Simulation summary

Ir2AlSi2 (space group P-3m1), (10-10) slab, t_film = 10.7 Å by PBEsol -> mean distance to the closest neighbouring atom 2.382 Å, film thickness t from the outermost nuclear positions 9.256 Å, smallest interatomic separation 2.361 Å
Hf2CN (space group P-3m1), neutral vacancy on the N sublattice (VN), supercell of 36 atoms by r2SCAN -> average outward breathing displacement of the defect's nearest neighbours 0.056 Å, largest host-atom relaxation distance 0.113 Å
In2Ga2AlSb5 (space group Cm) by MACE-MPA-0 (machine-learned potential) -> elastic-constant Debye temperature T_D 214.8 K
ScZr2C3 (space group I4/mmm) by PET-OMAD-S (machine-learned potential) (remark: without LO-TO splitting) -> highest-frequency Γ mode without LO–TO splitting 592 cm⁻¹
CsRbPdBr3Cl3 (space group C2) by PET-OMAD-S+D3(BJ) (machine-learned potential) -> isotropic shear modulus μ (Hill approximation) 9.92 GPa, polycrystalline Young's modulus (Hill) 25.26 GPa, highest phonon frequency at q = 0 for the cell used in the calculation 336.3 cm⁻¹, Hill-averaged Poisson ratio 0.274, longitudinal wave velocity of the polycrystalline aggregate 2.649 km s⁻¹, transverse acoustic velocity v_T in polycrystalline form 1.478 km s⁻¹
3R-CaSi2 (space group R-3m), (10-11) surface, 16.1 Å film by PBE -> D(E) averaged from about 0.2 eV below to about 0.2 eV above E_F 0.347 states/eV per atom
LiHg3 (space group P6_3/mmc), neutral vacancy on the Li sublattice (VLi), 24-site supercell, μ_Hg at the Hg-rich limit by r2SCAN+D3(BJ) (remark: doubtful: it includes the strain energy of another functional's geometry) -> E_f 0.3 eV
Ti2Nb2CN3 (space group I4/mmm) by PET-MAD-S 1.6 (machine-learned potential) -> average volume per atom 10 Å³/atom
perovskite BaZrS3 (space group Pnma) by PBEsol -> cell parameter a 7.082 Å, lattice constant b 9.934 Å, c-axis length 6.949 Å, theoretical density 4.412 g/cc, mean distance to the closest neighbouring atom 2.648 Å, smallest interatomic separation 2.523 Å [experimental value: a = 7.064, b = 9.984, c = 7.022 Å (powder X-ray diffraction, on the paper's own axes)]
InGa2AlSe6 (space group R3), neutral vacancy on the Ga sublattice (VGa) (site 2 of 2), 30-atom simulation cell, with respect to the elemental phases by PET-OMAD-S (machine-learned potential) -> E_f 3.1 eV
pyrite-type ZnSe2 (space group Pa-3), (110) surface, 9.0 Å film by HSE06@PBE -> theoretical band-gap energy 1.7 eV
bcc Fe (space group Im-3m), (1 1 1) slab, t_film = 4.0 Å by optB88-vdW -> D(E) averaged from about 0.2 eV below to about 0.2 eV above E_F 1.172 states/eV per atom, spin polarization ratio near the Fermi energy -6.51 %, maximum spin magnetic moment on a single atom 2.942 Bohr magnetons